TiNbAlC (titanium niobium aluminum carbide) [P-6m2] was studied in PET-OMAD-S (machine-learned potential), where its compression modulus equals 146 GPa. Experimentally, TiNbAlC (alloy, P63/mmc) has a bulk modulus of 183 GPa (synchrotron XRD in diamond anvil cell).

InAlN2 [R-3m] was studied in PET-OMat-S (machine-learned potential), where its compression modulus equals 189 GPa.

rubidium lead iodide [Cmcm] was studied in PET-MAD-S 1.6 (machine-learned potential), where its compression modulus equals 16 GPa.

Within SevenNet-l3i5 (machine-learned potential), matlockite (PbFCl) [P4/nmm] is found to have a compression modulus of 40 GPa.

Hf3NbO8 [Cmmm] was studied in MACE-MPA-0 (machine-learned potential), where its compression modulus equals 266 GPa.

GeSSe [I212121] was studied in MACE-MPA-0 (machine-learned potential), where its compression modulus equals 21 GPa.

silica [P42/mnm] (lattice fixed to that of GeO2) was studied in DFT (PBE) (remark: doubtful), where its compression modulus equals 66 GPa. In the lab, unstrained SiO2 (amorphous) shows a bulk modulus of 36 GPa (adiabatic).

Within PET-OMat-S (machine-learned potential), B2 VRu is found to have a compression modulus of 227 GPa.